Simulation summary

compound; space group; case; functional; remark; result; experiment
Ga4B2N4AsP; Cm, monoclinic; -; mBEEF; -; harmonic average of the effective mass of holes over crystal directions 0.313 m₀; -
C3H3P7S3; P-1, triclinic; -; HSE06+D3(BJ); -; mean atomic volume 15.6 Å³/atom; -
LiNGeO; R-3, rhombohedral; -; PBEsol; -; computed minimum direct band gap 1.652 eV; -
C14H24Si2; C2/m, monoclinic; at 0.5 GPa; HISS; -; computed energy band gap 6.02 eV; -
Co4ZnIn3; P4/mmm, tetragonal; -; PET-OMat-S (machine-learned potential); -; "single-crystal elastic constant C44 81.80 GPa; Hill-averaged Poisson ratio 0.312; longitudinal wave speed c_L in a polycrystal 4.698 km s⁻¹; aggregate shear-wave velocity V_S 2.454 km s⁻¹; θ_D from the mean sound velocity 336.1 K"; -
EuCo4P3; P4/mmm, tetragonal; -; PBEsol; -; "unit cell dimension a 3.643 Å; c-axis length 7.962 Å; mass per unit volume 7.553 g/cm3; nearest-neighbor distance averaged over all atoms 2.277 Å"; -
PbBiSbB2O7; R3, rhombohedral; -; SCAN; -; harmonic average of the effective mass of holes over crystal directions 0.650 m₀; -
VWO4; Pmc2_1, orthorhombic; -; r²SCAN; -; net magnetization 0.34 μ_B/atom; -
PICl6; P-42_1m, tetragonal; -; r2SCAN+D3(BJ); -; formation energy -0.74 eV per atom; -
MnFe8Co3Pd4; P4mm, tetragonal; -; HSE06; -; computed energy band gap 0.00 eV; -
Hf5Pt4Au; P4/mmm; -; HSE06; -; mean atomic volume 18.6 Å³/atom; -
GdI3; -; 2D sheet; HSE06; -; ionization energy 6.39 eV; -
RaSrCaFeS6; F-43m, cubic; spins ferromagnetic; optB88-vdW; doubtful: it includes the strain energy of another functional's geometry; formation energy -1.34 eV per atom; -
Sb2SSeTe; C2/m, monoclinic; -; r2SCAN+D3(BJ); -; formation energy -0.25 eV per atom; -
K3AsP2; C2/c, monoclinic; +1.6% uniaxial strain along [100]; r²SCAN; doubtful; harmonic average of the effective mass of holes over crystal directions 2.562 m₀; -
TaNbSe; P4mm; -; rVV10; -; "single-crystal elastic constant C33 73.20 GPa; single-crystal elastic constant C44 20.99 GPa; Hill-averaged Poisson ratio 0.272; longitudinal wave speed c_L in a polycrystal 3.691 km s⁻¹; aggregate shear-wave velocity V_S 2.067 km s⁻¹; θ_D from the mean sound velocity 253.3 K"; -
Hf3CoBi; P21/m; -; HSE06; -; density of states within about 0.2 eV of the Fermi energy 0.579 states/eV per atom; -
Ag3AsS4; Pmn2_1, orthorhombic; -1% biaxial strain in the (100) plane; r²SCAN; -; mean atomic volume 22.3 Å³/atom; unstrained Ag3AsS4 (Pmn21): volume = 22.33 Å³/atom (diffraction)
CoRuHf3Si4; Cm, monoclinic; -; PBEsol; -; density of states within about 0.2 eV of the Fermi energy 0.540 states/eV per atom; -
Co3Pt2Ni; P3m1, trigonal; -; HSE06; -; net magnetization 1.33 μ_B/atom; -
URuB4; Cmmm, orthorhombic; +1% uniaxial strain along [001]; MS-B86bl; -; mean atomic volume 10.0 Å³/atom; -
36H-SiC; -; +4.5% uniaxial strain along [0001]; r2SCAN+D4; -; mean atomic volume 10.7 Å³/atom; unstrained SiC (P3m1): volume = 10.33 Å³/atom (diffraction)
Ba2I3Br; P-3m1, trigonal; -; SevenNet-0 (machine-learned potential); -; frequency of the lowest Γ-point optical mode (negative values denote imaginary frequencies) 16.32 cm^-1; -
Cd6ZnS2Se5; R3m, rhombohedral; -; PET-OMat-S (machine-learned potential); -; frequency of the lowest Γ-point optical mode (negative values denote imaginary frequencies) 20.09 cm^-1; -
Mg2Zr2Pt3; R-3m, rhombohedral; -; r²SCAN; -; computed energy band gap 0.00 eV; -
MgHg4S4Te; I-4m2, tetragonal; -; TASK; -; average electron effective mass 0.07 m₀; -
AgAlS2; P-4m2, tetragonal; -; r2SCANh; -; computed energy band gap 2.71 eV; AgAlS2 (I-42d): band gap = 3.13 eV (single crystal, room-temperature gap)
Ni3Ag2Cu2; C2/m; -; PBEsol; -; mean atomic volume 12.4 Å³/atom; -
TaW3S4Se4; Imm2; -; rVV10; without LO-TO splitting; highest Γ-point phonon frequency 380 cm^-1; -
Sb3AsN12; R3m, rhombohedral; -; r2SCAN+rVV10; doubtful; average electron effective mass 0.52 m₀; -
IrIn2; Fddd, orthorhombic; -1.5% biaxial strain in the (001) plane; r²SCAN; -; "longest In–neighbour distance in the first coordination sphere 3.134 Å; out-of-plane strain normal to (001) 1.219 %"; -
Co3Zn2Ge; P-3m1; -; PET-OMat-S (machine-learned potential); -; bulk modulus B 171 GPa; -